Simulation summary

Task: estimate the evGW@r²SCAN result for the rubidium scandium chloride RbSc2Cl7 (Cmmm) (biaxially strained by -3% in the (001) plane).
Answer: theoretical Eg 6.36 eV

Task: estimate the LDA result for Pb2SnSTe2 (P3m1) (P = 6 GPa) (remark: doubtful: the k-points may have missed a band edge, or a crossing of bands).
Answer: theoretical Eg 0.19 eV

Q: What does AM05 give for the lithium aluminum selenide LiAlSe2 (I-42d)?
A: The theoretical Eg is 3.06 eV.
As measured, LiAlSe2 (Pna21) has a band gap of 3.6 eV (powder, optical band gap).

Q: What does HISS+SOC give for the Sc-Zr-Al compound ScZr2Al (I4/mmm)?
A: The theoretical Eg is 0.00 eV.

Q: What does evGW0@r²SCAN give for PbMgSSe (P-4m2) (on the lattice of CdMgSSe)?
A: The theoretical Eg is 0.88 eV.

Q: What does HSE06 give for Bi2O2Te (I4/mmm) (biaxially strained by +1.6% in the (001) plane)?
A: The theoretical Eg is 0.19 eV.

Q: What does HSE06 give for SnPb6Si (P3m1)?
A: The theoretical Eg is 0.00 eV.

Task: estimate the rev-vdW-DF2 result for the potassium gallium tin sulfide KGaSnS4 (I-4) (biaxially strained by +0.75% in the (001) plane).
Answer: theoretical Eg 2.23 eV
Experimentally, unstrained KGaSnS4 (cubic, Pa-3) has a band gap of 2.1 eV.

Q: What does HSE06 give for CdSnP2 chalcopyrite?
A: The theoretical Eg is 1.18 eV.
When CdSnP2 (I-42d) is measured, the band gap is 1.17 eV.

Task: estimate the HSE06 result for InGa3PSb3 (P3m1) (at the lattice parameters of InGa3PAs3).
Answer: theoretical Eg 0.00 eV

Task: estimate the LDA result for the Re-Al compound Re2Al (I4/mmm).
Answer: theoretical Eg 0.00 eV

Task: estimate the HISS result for the barium gold phosphide BaAu2P4 (Fddd) (+2% (010) biaxial strain, out-of-plane dimension fixed).
Answer: theoretical Eg 0.81 eV